When Ca3IrCu (No. 59) is calculated with r²SCAN, the volume per atom is 25.0 Å³ per atom. When Y8BTe3Se3 (No. 166) is calculated with r2SCAN+rVV10, the volume per atom is 27.4 Å³ per atom. When C14H15FO3S (P-1) is calculated with r2SCAN+rVV10, the volume per atom is 9.6 Å³ per atom. We ran r²SCAN on Cs3Ac(PO4)2 (No. 11) and found that its volume per atom is 17.9 Å³ per atom. We ran r²SCAN on Mg3Pd2PtGa3 (No. 189) and found that its volume per atom is 16.9 Å³ per atom. When C32H24Cl2Cu2N4O6 (No. 2) is calculated with r2SCAN+rVV10, the volume per atom is 10.0 Å³ per atom. When DyFeSi (No. 129) is calculated with r²SCAN, the volume per atom is 18.0 Å³ per atom. When CrCoGe (P63/mmc) is measured, the volume is 12.43 Å³/atom (300 K, diffraction). When CrCoGe (No. 62) is calculated with r²SCAN, the volume per atom is 13.1 Å³ per atom. When CsLi2BaCl5 (No. 123) is calculated with r2SCAN+rVV10, the volume per atom is 26.3 Å³ per atom. We ran r2SCAN+rVV10 on Bi2SnTe4 (Cmcm) and found that its volume per atom is 34.6 Å³ per atom. We ran r²SCAN on VNi12Si3 (No. 123) and found that its volume per atom is 10.5 Å³ per atom. We ran r²SCAN on Ca2BeN2 (I4/mmm) and found that its volume per atom is 14.4 Å³ per atom.